Simulation summary

crystal, space group, system, theory, remark, result, lab value
rhombohedral Hf₆ThCa₂O₁₆, "R-3, #148", -, r2SCAN, -, net spin moment 0.00 μ_B/atom, -
hexagonal Al₃PdNb₂, "P6₃/mmc, #194", -, r2SCAN, -, volume 15.6 Å3/atom, -
triclinic Sr₂Sb₂O₇, "P-1, #2", -, HSE06, -, theoretical bandgap 3.57 eV, "Sr2Sb2O7 (Imma): optical gap = 4.3 eV (from a Tauc plot, at an unstated temperature, by diffuse reflectance, on a powder)"
orthorhombic Bi₃SbS₆, "Pmc2₁, #26", -, HSE06 with spin-orbit coupling, -, difference between the direct and fundamental band gaps (HSE06+SOC) 0.04 eV; HSE06 energy gap without minus with spin-orbit interaction 0.43 eV, -
orthorhombic InRh₂Si, "Pmmn, #59", -, r²SCAN+rVV10, -, G-modulus 60 GPa; Young's modulus of elasticity 160 GPa, -
rhombohedral CuSiAsTe, "R3m, #160", -, RPBE, on (11−20), EDL capacitance calculated with the RPBE functional 15.2 μF/cm²; potential of zero charge (RPBE) -0.07 V, -
tetragonal Ag₂PdLa, "I4/mmm, #139", (112)-oriented surface, r2SCAN, -, γ_surf 0.83 J/m2, -
monoclinic Sr₃Ge₂Se₇, "P2₁/c, #14", (011)-oriented surface, r²SCAN+rVV10, -, γ_surf 0.53 J/m2, -
monoclinic Hf₅MgN₆, "C2/m, #12", (131)-oriented surface, the study of adsorption in HSE06 (starting from r²SCAN's structures), -, HSE06 adsorption energy of H -0.641 eV, -
monoclinic Hf₂Y₃N₄, "C2/m, #12", -, r2SCAN, -, volume 15.0 Å3/atom, -
tetragonal TiHoGe, "P4/nmm, #129", (001)-oriented surface, RPBE, -, hydrogen adsorption energy calculated with the RPBE functional -0.22 eV, -
cubic ZnCd₃Te₄, "P-43m, #215", -, HSE06+D3, -, theoretical min. direct gap 1.83 eV; theoretical E_g (with SOC) 1.52 eV; density 5.94 g/cc; E_compound − E_competing phases 8 meV/atom, -